Computed values

Task: estimate the rev-vdW-DF2 result for tetragonal Sb<sub>3</sub>S<sub>3</sub>O<sub>2</sub> [I4/mmm] (-1.5% biaxial strain parallel to (001)).
Answer: volume per atom 18.8 Å^3/atom

Q: What does DFT-HSE06 give for tetragonal HfAl<sub>8</sub> [I4/mmm]?
A: The volume per atom is 16.9 Å^3/atom.

Task: estimate the DFT-PBEsol result for monoclinic TaNiPt [C2/m] (+2% biaxial strain parallel to (001)).
Answer: volume per atom 14.8 Å^3/atom

Task: estimate the DFT-r2SCAN result for trigonal Hg<sub>2</sub>Cd<sub>4</sub>S<sub>3</sub>Se<sub>3</sub> [P3m1] (external pressure of 1 GPa).
Answer: volume per atom 26.9 Å^3/atom

Task: estimate the vdW-DF3-opt2 result for Sn3P4 [P-43m] (+1.6% biaxial strain in the (111) plane).
Answer: volume per atom 25.5 Å^3/atom

Q: What does DFT-PBEsol give for hexagonal VNiSb [P6<sub>3</sub>/mmc]?
A: The volume per atom is 14.5 Å^3/atom.

Q: What does PET-OMAD-S (machine-learned potential) give for Sc4SSe5 [C2/m] (+1.6% uniaxial strain along [100])?
A: The volume per atom is 22.9 Å^3/atom.

Task: estimate the DFT-r2SCAN result for hexagonal Ta<sub>4</sub>InSnC<sub>2</sub> [P-6m2].
Answer: volume per atom 15.6 Å^3/atom

Task: estimate the GAM result for pyrochlore-type In<sub>2</sub>Si<sub>2</sub>O<sub>7</sub> (+1% biaxial strain parallel to (001)).
Answer: volume per atom 10.0 Å^3/atom
When unstrained In2Si2O7 (C2/m) is measured, the volume is 11.89 Å³/atom (300 K, diffraction).

Q: What does PET-OMat-S (machine-learned potential) give for cubic Cr<sub>6</sub>IrRh [Pm-3] (+2% biaxial strain parallel to (001))?
A: The volume per atom is 12.8 Å^3/atom.

Task: estimate the r²SCAN+rVV10 result for trigonal ordered In<sub>0.5</sub>Sc<sub>0.5</sub>N [P-3m1] (ordered, space group P-3m1, 25% unlike pairs).
Answer: volume per atom 14.0 Å^3/atom

Q: What does DFT-HSE06 give for hexagonal Zr<sub>3</sub>Pd<sub>2</sub>PtIn<sub>3</sub> [P-62m]?
A: The volume per atom is 19.4 Å^3/atom.